First-principles data

We ran HSE06 hybrid DFT on ordered CsGaBr0.5Cl2.5 [P1, no. 1] (+2% biaxial strain in the (001) plane, other dimensions held) and found that its calculated Eg^dir is 4.769 eV.
When AlYCd [P6_3/mmc, no. 194] is calculated with MACE-MPA-0 (machine-learned potential), the polycrystalline shear modulus in the Voigt-Reuss-Hill approximation is 44.45 GPa, the isotropic Young's modulus in the Voigt–Reuss–Hill (VRH) scheme is 105.5 GPa, the elastic tensor component C11 is 136.0 GPa, the elastic tensor component C12 is 28.50 GPa, the elastic tensor component C13 is 29.61 GPa and the elastic tensor component C33 is 75.07 GPa.
We ran DFT (PBEsol) on ScGe2SbSeS4 [Cm, no. 8] and found that its lowest zone-center optical phonon frequency (negative if imaginary) is -64.05 1/cm.
We ran rVV10 on MoZrHfTe6 [P3m1, no. 156] and found that its K0 is 34 GPa.
When ZrTiPd [P4/nmm] is calculated with optPBE-vdW, the elastic tensor component C33 is 152.9 GPa, the elastic tensor component C44 is 67.13 GPa, the Poisson's ratio (Voigt–Reuss–Hill average) is 0.339, the speed of sound (longitudinal, polycrystalline) is 5.080 km s⁻¹, the vt (polycrystal) is 2.509 km s⁻¹ and the elastic-constant Debye temperature TD is 318.3 K.
When Ba2Zn2AsSbF2 [P4mm] (-1.5% uniaxial strain along [100], other dimensions held) is calculated with r2SCAN meta-GGA, the ⟨dNN⟩ is 2.626 Å, the shortest F nearest-neighbour distance is 2.619 Å and the longest F–X distance (X = first-shell neighbor) is 2.651 Å.
When Zr3SeS [Cmcm, no. 63] is calculated with r2SCAN meta-GGA, the lowest zone-center optical phonon frequency (negative if imaginary) is 86.86 1/cm.
We ran DFT (PBEsol) on ordered W0.5Mo0.5Rh [Cmmm, no. 65] (remark: doubtful) and found that its Fermi velocity averaged over the Fermi surface is 6.199 10⁵ m/s.
When BiCa2Au2Sb [P-4m2, no. 115] is calculated with r²SCAN+D3(BJ)-ATM, the average DOS within approximately ±0.4 eV of the Fermi level is 0.084 states/eV per atom and the mixing energy relative to AuCaBi and AuCaSb in the F-43m structure is 2.073 meV atom⁻¹.
When Bi2CsF7 [Cmmm, no. 65] is calculated with r2SCAN meta-GGA, the longest Bi–X distance (X = first-shell neighbor) is 2.347 Å.
We ran HSE06 hybrid DFT on ordered MgS0.25Se0.75 [Amm2, no. 38] and found that its enthalpy of formation is -1.44 eV per atom.
When SnCaLa2O6 [R-3, no. 148] is calculated with DFT (PBEsol), the enthalpy of formation is -2.94 eV per atom.
We ran rVV10 on HgB2C8N8 [P-3m1, no. 164] (+3% biaxial strain in the (0001) plane) (remark: without LO-TO splitting) and found that its maximum zone-center phonon frequency (no LO-TO splitting) is 2252 1/cm.
We ran RS-DDH on TiSn2S6 [C2/m] and found that its calculated electronic band gap is 1.08 eV.
When Mo5TiSi4 [P4/mmm, no. 123] is calculated with HSEsol, the calculated electronic band gap is 0.00 eV.
We ran DFT (PBEsol) on Sc2O2Te [P-3m1] and found that its average DOS within approximately ±0.2 eV of the Fermi level is 0.130 states/eV per atom.
We ran DFT (PBEsol) on In3CuNi2 [P-3m1, no. 164] and found that its elastic tensor component C33 is 214.5 GPa, its elastic tensor component C44 is 32.86 GPa, its Poisson's ratio (Voigt–Reuss–Hill average) is 0.361, its speed of sound (longitudinal, polycrystalline) is 4.327 km s⁻¹, its vt (polycrystal) is 2.018 km s⁻¹ and its elastic-constant Debye temperature TD is 272.4 K.
When Al4GaBAs6 [Cm, no. 8] (on the lattice of GaAl4BP6) is calculated with HSE06 hybrid DFT, the calculated Eg^dir is 1.459 eV.
We ran PET-OMAD-S (machine-learned potential) on Ga6AlP3Bi4 [R3m, no. 160] and found that its atomic volume is 26.3 Å³/atom.
We ran evGW@r²SCAN on Hg4AsP7 [P1] and found that its calculated electronic band gap is 1.78 eV.
When TaZn2Si [P4/mmm] is calculated with r2SCAN meta-GGA, the resistivity–mean free path product in the basal plane is 7.370 10⁻¹⁶ Ω m² and the out-of-plane (c-axis) ρλ product is 10.52 10⁻¹⁶ Ω m².
When MgO2 [Pnnm, no. 58] is calculated with HSE06+BSE, the binding energy E_bind of the lowest momentum-direct exciton is 3.445 eV.
We ran HSE06 hybrid DFT on Bi3Mn6SeS2 [C2/m, no. 12] and found that its net magnetization is 2.33 μB/atom.
When FrLuSe2 [R-3m] (+1.6% biaxial strain in the (10-10) plane) is calculated with r2SCAN meta-GGA, the a-axis lattice constant is 4.162 Å, the lattice parameter c is 25.90 Å, the crystal density is 7.038 g cm⁻³, the ⟨dNN⟩ is 3.054 Å, the shortest Lu nearest-neighbour distance is 2.842 Å and the longest Lu–X distance (X = first-shell neighbor) is 2.868 Å.
In experiments on unstrained MoBaO4 (scheelite, I41/a), the optical gap is 4.5 eV (powder, ball-milled 5 h at 500 rpm, crystallite size 24 nm, UV-Vis absorption). We ran AM05 on tetragonal MoBaO4 (+1.5% biaxial strain in the (001) plane) and found that its calculated Eg^dir is 4.076 eV.
When Sn2Pb3SeTe4 [I4mm, no. 107] (+2.4% uniaxial strain along [100]) is calculated with DFT-LDA, the strain energy is 2.397 meV atom⁻¹ and the σ (uniaxial, tension positive) is 1.027 GPa.
We ran HISS on Al6CuTi [P4/mmm, no. 123] and found that its atomic volume is 15.2 Å³/atom.
When Li5NBr2 [Immm] (+3.38% shear strain between [010] and [100]) is calculated with r2SCAN meta-GGA, the strain energy is 1.504 meV atom⁻¹ and the shear stress σs is 0.830 GPa.
Measurements on InAg3 (Pm-3m) find a volume of 17.79 Å³/atom (diffraction). We ran r2SCAN meta-GGA on L12 InAg3 and found that its atomic volume is 18.4 Å³/atom.
We ran SCAN+rVV10 on ZnAs2Te [R3m, no. 160] and found that its atomic volume is 24.6 Å³/atom.
We ran vdW-DF2 on TiW4Ta [Cmm2, no. 35] and found that its enthalpy of formation is -0.01 eV per atom.
When NiNaCl3 [R-3, no. 148] is calculated with HISS, the K0 is 35 GPa.